Simulation summary

We ran DD-RSH-CAM on MgCdZn2O4 (I-42m) and found that its calculated minimum direct band gap is 3.831 eV.
Measurements on GaSe (P63/mmc) find a smallest direct gap of 1.97 eV (powder, diffuse reflectance). When 2H β-GaSe is calculated with DSH, the calculated minimum direct band gap is 2.252 eV.
We ran HLE17 on the copper aluminum tin selenide CuAlSnSe4 (I-4) (ε_biax = -1% in the (001) plane) and found that its calculated minimum direct band gap is 1.154 eV.
We ran hybrid DFT (HSE06) on Be3HgS2Se2 (Pmm2) (ε_biax = -1.6% in the (001) plane) and found that its calculated minimum direct band gap is 2.361 eV.
We ran LC-ωPBE on the magnesium cadmium zinc oxide Mg2CdZnO4 (I-42m) and found that its calculated minimum direct band gap is 8.312 eV.
We ran hybrid DFT (HSE06) on the sodium tin gallium fluoride NaSnGaF6 (P3) and found that its calculated minimum direct band gap is 5.681 eV.
When LiScTe2 (P3m1) is calculated with hybrid DFT (HSE06), the calculated minimum direct band gap is 2.195 eV and the directionally averaged hole effective mass (harmonic mean) is 0.299 m_e.
In the lab, RhAs2 (P21/c) shows an optical gap of 1.15 eV (300 K, direct). When the rhodium arsenide RhAs2 (P21/c) is calculated with DFT-PBEsol, the calculated minimum direct band gap is 0.480 eV.
We ran B1WC on the magnesium cadmium zinc oxide Mg4CdZnO6 (P-3m1) and found that its calculated minimum direct band gap is 3.671 eV and its median optical transition energy E_med is 11.63 eV.
When Mg3CdO4 (C2/m) (on the lattice of Mg3ZnO4) is calculated with DD-r2SCANH, the calculated minimum direct band gap is 6.633 eV.
When MgCsRbBrCl3 (I4mm) (ε_biax = +1% in the (001) plane) is calculated with DD-r2SCANH, the calculated minimum direct band gap is 7.878 eV.
When the scandium silver oxide ScAgO2 (P63/mmc) (pressurized to 4 GPa) is calculated with evGW0@r2SCAN, the calculated minimum direct band gap is 4.370 eV.